[r2SCAN meta-GGA] Ba2Sc8Mg7Zr16C19 in R-3m, no. 166: surface energy of the lowest termination of the easiest face = 0.39 J/m², work function of the lowest termination of the easiest face = 2.41 eV
[HSE06 hybrid DFT] CsIO3 in R3m, no. 160: calculated least direct gap = 4.30 eV, calculated band gap with spin-orbit coupling = 4.10 eV; vs experimental value: band gap 4.2 eV (powder)
[DFT (PBEsol)] KZr5Se6 in P-6m2, no. 187: volume = 21 Å³ per atom
[r2SCAN+rVV10] La4PoTe5 in Pmc2_1, no. 26: shear modulus = 26 GPa, Young's modulus = 66 GPa
[r2SCAN meta-GGA] NaMgPt6Ag2B2 in P6/mmm, (0001) surface: work function = 3.7 eV
[r2SCAN meta-GGA] CsLaThTiO6 in P4/nmm, no. 129: formation energy = -3.5 eV per atom
[r2SCAN+rVV10] RbAl4Sb3Te2 in P-4m2, no. 115: formation energy = -0.5 eV per atom
[r2SCAN+U] Na2FeO4 in Fd-3m, no. 227: bulk modulus = 62 GPa
[r2SCAN+U] FeTiTaO6 in Fdd2: formation energy = -2.8 eV per atom
[r2SCAN meta-GGA] BaPbBi4NiTiSi12O36 in P312, no. 149: magnetic moment = 0.0 μB per atom
[r2SCAN+rVV10, with faces that a learned potential relaxed and DFT didn't] Sn4As3 in R-3m, no. 166: formation energy of a 5 nm particle, from slabs that a learned potential relaxed and DFT didn't = 0.034 eV per atom
[r2SCAN+rVV10] LiMg2GaTe4 in Pc, no. 7: density = 4.20 g/cm³, cohesive energy = 3.15 eV/atom
[r2SCAN+rVV10] LaBr2Cl in P21/m, (100) surface: ionization energy = 7.6 eV
[r2SCAN meta-GGA] Sc4Zr2Cu8Be12Zn3 in C2/m, no. 12: shear modulus = 88 GPa, Young's modulus = 213 GPa
[r2SCAN+rVV10] CsAsS3 in P2_1, no. 4: elongation of the equilibrium shape = 1.14
[r2SCAN+rVV10] PrLuO3 perovskite: formation energy = -3.8 eV per atom
[r2SCAN meta-GGA] Fe5CoGa2 in Pbam, no. 55: magnetic moment = 1.8 μB per atom
[r2SCAN meta-GGA] Hg3CrO5 in P3, no. 143: formation energy = -1.0 eV per atom
[r2SCAN meta-GGA] LiMgNiZn3 in P3m1, no. 156, (0001)-oriented surface (remark: on the Mg side of (0001), next to Mg and Ni): barrier to splitting gaseous H2 in r2SCAN = 0.41 eV, energy of H2's fragments side by side in r2SCAN = -0.32 eV, transition-state energy for splitting H2 in r2SCAN = 0.41 eV
[r2SCAN meta-GGA] BeB12H10 in C2/c, no. 15: magnetic moment = 0.0 μB per atom
[r2SCAN meta-GGA] TaNbSi in Fmmm, no. 69: density = 10.35 g/cm³, energy above competing phases = 30 meV/atom, cohesive energy = 6.97 eV/atom, states at Fermi level = 0.52 per eV per atom
[DFT (PBEsol)] MoPt2-type WPt2: magnetic moment = 0.0 μB per atom
[r2SCAN meta-GGA] Sc2CoRhGe2 in P2_1/m, no. 11, (101)-oriented surface: surface energy = 1.4 J/m²
[band alignment (HSE06, as a correction to r2SCAN+rVV10)] GaCl2F in P6_3/m, no. 176, (0001)-oriented surface, against: GaAs: barrier for electrons from GaAs by HSE06 at the most stable face = 0.08 eV, barrier for holes from GaAs by HSE06 at the most stable face = 3.84 eV, limiting barrier from GaAs by HSE06 = 0.08 eV
[r2SCAN meta-GGA] PtSn4 in Ccce, no. 68: magnetic moment = 0.0 μB per atom
[r2SCAN+rVV10] Ba2Nb2O7 in Imma, no. 74: magnetic moment = 0.0 μB per atom
[r2SCAN meta-GGA] Ca2ZnSi2O7 in P-421m: density = 3.42 g/cm³, cohesive energy = 5.90 eV/atom; vs experimental value: density 3.357 g/cm³ (hardystonite, X-ray)
[an optimally tuned hybrid with spin-orbit coupling] GaTaO4 in I4_1md, no. 109: calculated band gap = 4.6 eV; vs experimental value: GaTaO4 (P2/c): band gap 4.61 eV (powder, diffuse reflectance)
[rev-vdW-DF2] Cu2WTe4 in I-42m, no. 121: formation energy = 0.0 eV per atom
[HSE06+D3] Cs2MgGeTe2Se2 in C2/c: volume = 35 Å³ per atom
[TASK] Ba2CaGa2N4 in Pnna, no. 52: calculated band gap = 3.4 eV
[r2SCAN+rVV10] InAlTe2 in C2/c, no. 15: volume = 33 Å³ per atom